First-principles data

Q: What does GLLB-SC give for tetragonal Cu2 Rb2 S4 Ti1 [P4_2/mcm] (single point on the r2SCAN geometry)?
A: The calculated band gap is 3.16 eV.
Experimentally, it has a band gap of 2.19 eV (optical absorption).

Task: estimate the PBE0 result for cubic Ni1 Sb1 Y1 [F-43m].
Answer: formation energy -1.10 eV per atom

Task: estimate the r2SCAN+D3 result for EuZn2P2 [P-3m1].
Answer: longitudinal speed of sound 4.85 km/s, transverse speed of sound 2.85 km/s and Debye temperature 349 K

Task: estimate the revTPSS result for tetragonal RDP.
Answer: volume 13.5 Å³ per atom
Experiment gives RbH2PO4 (Fdd2) a volume of 13.04 Å³/atom (diffraction).

Task: estimate the PET-MAD (a learned potential that was trained on r2SCAN), at its own relaxed structure and not DFT's result for hexagonal pentatitanium trisilicide [P6_3/mcm].
Answer: formation energy -0.81 eV per atom
Experiment gives Ti5Si3 (P63/mcm) a formation enthalpy of -138.4 kcal/mol (298 K).

Q: What does r2SCAN0 give for marcasite-type ruthenium diantimonide?
A: The lattice constant a is 5.916 Å, the lattice constant b is 6.663 Å and the lattice constant c is 3.179 Å.
Experimentally, it has a = 5.951, b = 6.674, c = 3.179 Å (X-ray diffraction, on the paper's own axes).

Q: What does r2SCAN+rVV10 give for Cs2ZnGe3S8 [P21/c] (remark: it relaxed far from the starting structure)?
A: The calculated least direct gap is 2.47 eV.

Task: estimate the HSEsol result for orthorhombic mercury(II) chloride [Pnma].
Answer: lattice constant a 12.876 Å, lattice constant b 5.967 Å and lattice constant c 4.318 Å
Experimentally, it has a = 12.776, b = 5.986, c = 4.333 Å (on the paper's own axes).